Computed values

PBEsol predicts that the (001) surface of beta-SbO2 (C2/c) (9.1 Å film) has a work function of 5.43 eV. LDA predicts that a neutral Mg vacancy in magnesium zinc oxide Mg3ZnO4 (Pm-3m, no. 221) (cell size N_atoms = 32) (remark: doubtful: the moment doesn't fit the electron count, so bands are partly filled on this k-mesh) has a net spin magnetisation per cell of 1.012 Bohr magnetons and a maximum atom-resolved spin moment of 0.077 Bohr magnetons. Experimentally, bulk Ta2O5 (Amm2) has a band gap of 4.0 eV (powder, diffuse reflectance). PBE0@PBE gives a (010)-oriented surface of tantalum oxide Ta2O5 (Cmmm, no. 65) (film 6.5 angstroms in thickness) a computed Eg (direct) of 5.507 eV. PW91 predicts that a neutral Al vacancy (next to 4 As) in Al3Ga2P3As2 (Cm, no. 8) (cell size N_atoms = 30) (remark: doubtful) has a net spin magnetisation per cell of 0.000 Bohr magnetons and a maximum atom-resolved spin moment of 0.000 Bohr magnetons. r²SCAN+D4 gives an atomically thin sheet of indium sulfide InS (P6_3/mmc, no. 194) (2-layer slab) an electron affinity (EA) of 4.54 eV. PBEsol predicts that the (100) surface of MgZn4SeTe4 (Imm2) (6.5 Å film) (remark: doubtful: it includes the strain energy of another functional's geometry) has a surface formation energy of 0.42 J/m². r²SCAN+rVV10 predicts that an atomically thin sheet of 1T-HfSe2 (4-layer slab) has a valence band maximum below the vacuum level of 5.89 eV. LDA predicts that a (110)-oriented surface of tiemannite (HgSe) (film 13.0 angstroms in thickness) has an electron affinity (EA) of 5.09 eV. PBEsol predicts that Ga substituting for Hg in potarite (PdHg) (P4/mmm) (1 in 16) has a N(E) within ~0.4 eV of EF of 0.312 states/eV per atom. PBE+D3(BJ) predicts that an atomically thin sheet of hafnium zirconium sulfide Hf2ZrS6 (C2/m, no. 12) (1 layer thick) has a computed Eg (direct) of 1.236 eV. MACE-MPA-0 (machine-learned potential) gives PbGeSi (Cm) an incompressibility of 46 GPa. PBE predicts that TiOF (0001) (R-3m, no. 166) (film 5.8 angstroms in thickness) has a work function of 4.19 eV. GFN1-xTB (tight binding) predicts that zinc-blende AlP has a volume per atom of 21.5 Å3/atom. PBEsol predicts that a neutral Si vacancy (10-fold site) in tantalum silicide Ta5Si3 (Fmmm, no. 69) (32-atom supercell, Si-rich conditions) (remark: doubtful) has a defect formation enthalpy ΔHf of 4.46 eV. PBEsol predicts that a (11-20)-oriented surface of tungsten phosphide WP (P-6m2, no. 187) (film 4.8 angstroms in thickness) has a N(E) within ~0.2 eV of EF of 0.292 states/eV per atom. r2SCAN predicts that Nb2VCN2 (I4/mmm, no. 139) has a N(E) within ~0.2 eV of EF of 0.497 states/eV per atom.